Calculations on CuSCN (P63mc) with r²SCAN yield a theoretical band gap of 2.17 eV. Experimentally, it has a band gap of 3.6 eV.

Calculations on SrIr2O6 (P-31m) with r²SCAN yield a theoretical band gap of 0.32 eV.